wurtzite GaN was studied in DFT-PBE (remark: without LO-TO splitting), where its ω_max(Γ) equals 678 cm⁻¹. As measured, GaN (P63mc) has a highest zone-centre phonon of 692 cm⁻¹ (300 K, inelastic x-ray scattering).
Within MACE-MPA-0 (machine-learned potential), ordered Hg0.25Zn0.75S0.75Se0.25 (space group #156) (remark: without LO-TO splitting) is found to have an ω_max(Γ) of 308 cm⁻¹.
Within PET-OMAD-S (machine-learned potential), Sn3N4 (space group #159) (remark: without LO-TO splitting) is found to have an ω_max(Γ) of 759 cm⁻¹.
MnCuF4 (space group Cmmm) was studied in CHGNet 0.3.0 (machine-learned potential) (remark: without LO-TO splitting), where its ω_max(Γ) equals 352 cm⁻¹.
Within r²SCAN+rVV10, GaAsP2S6 (space group #146) (lattice parameters set to GaAsP2Se6 values) (remark: without LO-TO splitting) is found to have an ω_max(Γ) of 548 cm⁻¹.
NaAgSe (space group P4/nmm) (-1.5% biaxial strain in the (001) plane) was studied in MACE-MPA-0 (machine-learned potential) (remark: without LO-TO splitting), where its ω_max(Γ) equals 160 cm⁻¹.
ordered Ta0.5Nb0.5VO5 (space group #6) ((100) in-plane biaxial strain of +1.2%) was studied in DFT-r2SCAN (remark: without LO-TO splitting), where its ω_max(Γ) equals 970 cm⁻¹.
Within DFT-r2SCAN, WC-type NbN (space group P-6m2) (-0.5% biaxial strain in the (0001) plane) (remark: without LO-TO splitting) is found to have an ω_max(Γ) of 540 cm⁻¹.
Within optB88-vdW, B2NP (space group #160) ((0001) in-plane biaxial strain of +1.5%) (remark: without LO-TO splitting) is found to have an ω_max(Γ) of 953 cm⁻¹.
Hf2Ti3TaN6 (space group Cm) was studied in SevenNet-0 (machine-learned potential) (remark: without LO-TO splitting), where its ω_max(Γ) equals 567 cm⁻¹.
cubic RbCdF3 (lattice parameters set to KCdF3 values) was studied in BLYP (remark: without LO-TO splitting), where its ω_max(Γ) equals 408 cm⁻¹.
Within PET-OMat-S (machine-learned potential), HCoSe2 (space group #63) (remark: without LO-TO splitting) is found to have an ω_max(Γ) of 990 cm⁻¹.